Simulation summary

Crystal, Symmetry, System, expt., Method, E_form [eV per atom]
Ag8Cu8Hg7CoGe8S32, I-4, -, -, DFT-r2SCAN, -0.34
cubic thorium hexaboride, Pm-3m, -, "formation enthalpy = -66 kcal/mol (cubic, D2_1 type, 298 K)", DFT-r2SCAN, -0.53
monoclinic zirconium nitride fluoride, P21/c, -, -, DFT-r2SCAN, -2.84
cubic barium zirconium sulfide Ba6ZrS8, Fm-3m, -, -, r2SCAN+rVV10, -2.31
rhombohedral InZnAsTe, R3m, -, -, r2SCAN+rVV10, -0.44
triclinic Al16Bi8Se31S, P1, -, -, HSEsol, -0.85
orthorhombic strontium yttrium selenide SrY2Se4, Pnma, -, -, DFT-HSE06, -2.20
tetragonal intermetallic SrPt2Zn4, P42/mnm, -, -, DFT-r2SCAN, -0.63
Zr2N, Pn-3m, no spin, -, DFT-r2SCAN, -0.83
orthorhombic protactinium vanadium boride PaVB4, Cmmm, -, -, DFT-r2SCAN, -0.79
monoclinic Ag4TeSe, P21, -, -, DFT-r2SCAN, -0.10
triclinic Mn5Na3Ge6O20, P-1, -, -, r2SCAN+U, -2.02
tetragonal lanthanum silicide La5Si3, I4/mcm, -, -, DFT-r2SCAN, -0.68
tetragonal Sn2GeSi, I-42d, -, -, DFT-r2SCAN, 0.09
Y2TeSe2, Immm, -, -, r2SCAN+rVV10, -2.01
orthorhombic AlGaAsP, I212121, -, -, r2SCAN+rVV10, -0.56
Sn15MoTe16, Im-3m, -, -, r2SCAN+rVV10, -0.22
orthorhombic silver indium sulfide, -, -, -, r2SCAN+rVV10, -0.56
tetragonal promethium mercury selenide Pm4HgSe3, I4/mmm, -, -, r2SCAN+rVV10, -1.77
In3Se, R-3m, -, -, r2SCAN+rVV10, -0.28
hexagonal sodium neptunium oxide Na5Np3O12, P-62m, -, -, DFT-r2SCAN, -2.62
Cu23Al8Cl, P4/mmm, no spin, -, DFT-r2SCAN, -0.12
orthorhombic niobium palladium selenide Nb2Pd3Se8, Pbam, -, -, r2SCAN+rVV10, -0.71
tetragonal VBO4, I-4, -, -, DFT-HSE06, -2.42
hexagonal lanthanum silver tin selenide La3AgSnSe7, P63, -, -, DFT-HSE06, -1.60
trigonal intermetallic Ni2In3, P-3m1, -, formation enthalpy = -104 kJ/mol (at 298 K), DFT-r2SCAN, -0.22
TiNiAs, Pnma, -, -, DFT-r2SCAN, -0.83
rhombohedral titanium molybdenum sulfide Ti15MoS32, R-3m, -, -, DFT-r2SCAN, -1.42
Hf15VO32, Im-3m, -, -, DFT-r2SCAN, -3.68
orthorhombic yttrium cobalt silicide Y16CoSi31, Fmm2, -, -, DFT-r2SCAN, -0.59
triclinic iron oxide Fe10O11, P-1, -, -, r2SCAN+U, -1.47
GaAs, I4/mmm, -, GaAs (F-43m): formation enthalpy = -17 kcal/mol (298 K), r2SCAN+rVV10, 0.00